- ordered ZnS0.5Te0.5 (R3m): DFT-PBEsol lattice constant a 4.044 Å, lattice constant c 19.85 Å, density 5.146 g/cm³, mean distance to the nearest neighbour 2.397 Å, shortest distance from S to its first shell of neighbours 2.305 Å, longest distance from S to its first shell of neighbours 2.420 Å
- MgLu (R-3m): DFT-PBEsol lattice constant a 5.196 Å, lattice constant c 6.382 Å, density 6.652 g/cm³, mean distance to the nearest neighbour 3.183 Å, mean distance from Lu to its 8 nearest neighbours 3.185 Å
- GaAl2P3 (I-4m2): DFT-PBEsol lattice constant a 3.865 Å, lattice constant c 16.36 Å, density 2.945 g/cm³, mean distance to the nearest neighbour 2.364 Å
- B2AsSb (P-4m2), external pressure of 12 GPa: DFT-PBEsol lattice constant a 3.436 Å, lattice constant c 4.887 Å, density 6.282 g/cm³, mean distance to the nearest neighbour 2.080 Å, shortest distance from Sb to its first shell of neighbours 2.171 Å, longest distance from Sb to its first shell of neighbours 2.171 Å
- cubic Mg2Ge: DFT-PBEsol lattice constant a 6.362 Å, density 3.127 g/cm³, mean distance to the nearest neighbour 2.755 Å, mean distance from Ge to its 8 nearest neighbours 2.755 Å [experimental value: a = 6.39 Å, density = 3.086 g/cm³]
- CaCN2 (R-3m): DFT (r2SCAN) lattice constant a 3.689 Å, lattice constant c 14.83 Å, density 2.284 g/cm³, mean distance to the nearest neighbour 1.539 Å, shortest distance from Ca to its first shell of neighbours 2.465 Å, longest distance from Ca to its first shell of neighbours 2.465 Å [experimental value: a = 3.67, c = 14.85 Å (CsCl2I type), density = 2.29 g/cm³ (given as specific gravity)]
- Ag2HgI4 (P-42m): DFT (r2SCAN) lattice constant a 6.493 Å, lattice constant c 6.374 Å, density 5.709 g/cm³, mean distance to the nearest neighbour 2.841 Å [experimental value: a = 6.34, c = 6.34 Å (diffraction); Ag2HgI4 (α (tetragonal)): density = 6.02 g/cm³]
- TiMoN2 (Imm2): DFT (r2SCAN) lattice constant a 2.801 Å, lattice constant b 2.811 Å, lattice constant c 9.969 Å, density 7.268 g/cm³, mean distance to the nearest neighbour 2.153 Å, shortest distance from Ti to its first shell of neighbours 2.141 Å
- brucite MgH2O2 (P-3m1), +1% equibiaxial strain in (0001): PBE+D3(BJ) lattice constant a 3.184 Å, lattice constant c 4.568 Å, density 2.414 g/cm³, mean distance to the nearest neighbour 1.194 Å, shortest distance from H to its first shell of neighbours 0.965 Å, longest distance from H to its first shell of neighbours 0.965 Å [experimental value: unstrained MgH2O2 (brucite, P-3m1): a = 3.147, c = 4.769 Å (299 K, X-ray diffraction), density = 2.39 g/cm³]
- AlB2-type TiB2 (P6/mmm), +2% biaxial strain in the (0001) plane: DFT-PBEsol lattice constant a 3.078 Å, lattice constant c 3.156 Å, density 4.457 g/cm³, mean distance to the nearest neighbour 1.977 Å, shortest distance from B to its first shell of neighbours 1.777 Å, longest distance from B to its first shell of neighbours 1.777 Å [experimental value: unstrained TiB2 (P6/mmm): density = 4.51 g/cm³ (ceramic, hot pressed); unstrained TiB2 (hexagonal, P6/mmm): a = 3.026 Å]
- rhombohedral Al4C3, -0.5% equibiaxial strain in (0001): DFT-PBEsol lattice constant a 3.321 Å, lattice constant c 25.02 Å, density 3.002 g/cm³, mean distance to the nearest neighbour 1.962 Å, shortest distance from Al to its first shell of neighbours 1.919 Å, longest distance from Al to its first shell of neighbours 2.173 Å [experimental value: unstrained Al4C3 (D71, R-3m): density = 2.95 g/cm³; unstrained Al4C3 (R-3m): a = 3.33, c = 24.89 Å (X-ray diffraction)]
- ScGa2AlN4 (Cmmm): DFT (r2SCAN) lattice constant a 6.030 Å, lattice constant b 8.473 Å, lattice constant c 3.021 Å, density 5.754 g/cm³, mean distance to the nearest neighbour 2.082 Å